crystal; symmetry; system; functional; remark; result; experiment
BaIn; Pm-3m; -; DFT-HSE06; -; computed energy gap 0.00 eV; -
MgS; P63mc; started as P63mc; PET-OMAD-S (machine-learned potential); -; "c44 15.16 GPa; polycrystalline Poisson's ratio ν (Hill average) 0.358; aggregate compressional wave velocity V_P 6.168 km s⁻¹; S-wave velocity of the polycrystalline material 2.899 km s⁻¹; elastic Debye temperature θ_D 343.9 K"; -
MgGeO3; Pbca; -2.25% biaxial strain in the (001) plane; r²SCAN+D3(BJ)-ATM; -; effective mass of electrons 0.40 m_0; -
MgPb2ZnTe4; I-4; -; PET-OMat-S (machine-learned potential); -; lowest zone-center optical phonon frequency (negative if imaginary) 27.91 cm⁻¹; -
Ba3ZrTi2O9; Cmmm; P = 6 GPa; DFT-r2SCAN; -; effective mass of electrons 0.66 m_0; -
NiSeBr; C2/m; fixed PdSeBr cell; r²SCAN+rVV10; -; computed energy gap 0.49 eV; -
IrNi; I41/amd; -; r²SCAN-L; -; V/N 12.6 Å3/atom; -
CrRu2; C2/m; -; revTPSS; doubtful: it includes the strain energy of another functional's geometry; formation enthalpy 0.07 eV/atom; -
LuZnPO; R-3m; -1.2% uniaxial deformation along [0001]; DFT-r2SCAN; -; computed smallest valence-to-conduction band gap at the same k-point 1.524 eV; -
A15 Nb3Pt; -; (110) biaxial strain, ε = -3%; PET-OMat-S (machine-learned potential); -; V/N 17.0 Å3/atom; unstrained Nb3Pt (Pm-3n): volume = 17.16 Å³/atom (diffraction)
cinnabar HgTe; -; -; DFT (LDA); -; optical transition energy (median) 2.216 eV; -
CoCu3; Cmcm; spins parallel; HISS; -; computed energy gap 0.00 eV; -
WRh3; Pm-3m; -; PET-MAD-S 1.6 (machine-learned potential); -; elastic Debye temperature θ_D 425.5 K; -
stannite-type Cu2HgSiTe4; -; P = 4 GPa; TASK; -; computed smallest valence-to-conduction band gap at the same k-point 0.807 eV; -
Sn4Si7C; Pm; -; DFT-HSE06; doubtful: it includes the strain energy of another functional's geometry; formation enthalpy 0.36 eV/atom; -
Sb4SSe3Te2; R3m; -3% biaxial strain in the (0001) plane; r²SCAN+D3(BJ); -; "directionally averaged hole effective mass (harmonic mean) 0.707 m_0; E_strain 15.83 meV atom⁻¹; mean in-plane stress (negative in compression) -3.075 GPa"; -
SnGeSe4; P-42c; -; DFT-r2SCAN; -; "lattice constant a 5.979 Å; length of lattice vector c 9.900 Å; density 4.761 g cm⁻³; average distance from each atom to its closest neighbor 2.402 Å"; -
Li4RhO4; I4/m; -; PBEsol+SOC; -; "highest spin moment of any atom 1.665 Bohr magnetons; maximum absolute m_orb over all atomic sites 0.018 Bohr magnetons"; -
Ti4CrCN4; I4mm; -; DFT-HSE06; -; magnetic moment per atom 0.26 μ_B/atom; -
TaSiCSn; Pmm2; -; MACE-MPA-0 (machine-learned potential); without LO-TO splitting; ω_max(Γ) 622 cm⁻¹; -
SrPd2SnP; I4mm; -; DFT-PBEsol; -; DOS within ~0.2 eV of E_F 0.448 states/eV per atom; -
PtPdNi3; Imm2; -; DFT-HSE06; doubtful: it includes the strain energy of another functional's geometry; formation enthalpy -0.20 eV/atom; -
NbPt3S3Se5; P3m1; +0.75% uniaxial strain along [0001]; GFN1-xTB (tight binding); doubtful: this method may have relaxed the cell to another structure than the given one; "DOS within ~0.4 eV of E_F 0.814 states/eV per atom; E_strain 0.089 meV atom⁻¹; tension-positive uniaxial stress 0.106 GPa"; -
RhPd2Pt2; C2/m; fixed RhNi2Pt2 cell; DFT-r2SCAN; -; DOS within ~0.2 eV of E_F 1.522 states/eV per atom; -